DFT results

GeO2, (0001)-oriented film, thickness t ≈ 10 Å by PBEsol → valence band maximum below the vacuum level 8.3 eV
Al2Se3(010) slab (Cc, #9), slab thickness = 13.4 Å by PBEsol+D3 → valence band maximum below the vacuum level 5.9 eV
OsSe2, (001)-oriented film, ~9 Å thick, outermost Se replaced by Te by HSE06 → valence band maximum below the vacuum level 5.0 eV
RuTe2, (010)-oriented film, ~13 Å thick, outermost Te replaced by S by rev-vdW-DF2 → valence band maximum below the vacuum level 5.2 eV
Si-I(001) slab, 9.6 Å layer with hydrogen surface passivation by SCAN → valence band maximum below the vacuum level 5.3 eV
ordered Ga0.4Al0.6P0.4As0.6(100) slab (Imm2, #44), slab thickness = 6.0 Å by PBEsol → valence band maximum below the vacuum level 5.4 eV
ordered Bi2S1.5Te1.5 (C2/m, #12), atomically thin sheet, 2 layers thick by r²SCAN+D4 → valence band maximum below the vacuum level 5.2 eV
Sn2SSe, sheet by PBE (remark: doubtful) → valence band maximum below the vacuum level 4.5 eV
thortveitite-type Y2Si2O7(110) slab, slab thickness = 10.8 Å by vdW-DF-cx → valence band maximum below the vacuum level 6.2 eV
quartz (SiO2) (P3_221, #154), (0001)-oriented surface, slab thickness = 5.5 Å by vdW-DF-cx → valence band maximum below the vacuum level 8.4 eV; vs measured: SiO2 (amorphous): ionisation energy = 9.4 eV
MgHgSe2 (R3m), (11-20) surface, 4.3 Å film by HSE06@PBE → valence band maximum below the vacuum level 6.5 eV
YNbO4 (P2/c), (001) surface, 10.5 Å film by PBEsol → valence band maximum below the vacuum level 7.2 eV
BiSb5Se3Te6 (Cm, #8), atomically thin sheet, 2 layers thick by PBE+D3(BJ) → valence band maximum below the vacuum level 4.8 eV
rhombohedral WS2, atomically thin sheet, 1L nanosheet by LDA → valence band maximum below the vacuum level 5.9 eV; vs measured: WS2 (R3m): ionisation energy = 5.74 eV (film, 1 layer)
Hf2ZrS2Se4 (Cm), sheet, 1 layer by PBE+D3(BJ) → valence band maximum below the vacuum level 5.6 eV
ordered In0.8Ga0.2P0.2As0.8(100) slab (I-4m2, #119), slab thickness = 8.4 Å by LDA → valence band maximum below the vacuum level 5.1 eV
ordered Sc0.5Al0.5N(110) slab (P4/mmm, #123), slab thickness = 4.3 Å by PBE → valence band maximum below the vacuum level 3.5 eV
β-Si3N4(0001) slab, slab thickness = 7.3 Å by PBEsol → valence band maximum below the vacuum level 5.8 eV
CaCN2(11-20) slab (R-3m, #166), slab thickness = 9.3 Å by HSE06@PBE → valence band maximum below the vacuum level 5.1 eV
zircon-type LuVO4 (I41/amd), (110) surface, 7.5 Å film by HSE06 → valence band maximum below the vacuum level 8.6 eV
1T-SnSe2, atomically thin sheet, 5 layers thick by HSE06 → valence band maximum below the vacuum level 6.3 eV
ordered In0.5Al0.5P(100) slab (Pmn2_1, #31), slab thickness = 6.0 Å by HSE06 → valence band maximum below the vacuum level 6.0 eV
2H-AlCuO2(11-20) slab (P6_3/mmc, #194), slab thickness = 7.1 Å by LDA → valence band maximum below the vacuum level 5.1 eV
β-InSe (P63/mmc), sheet, 1 layer by PBE+D3(BJ) → valence band maximum below the vacuum level 6.0 eV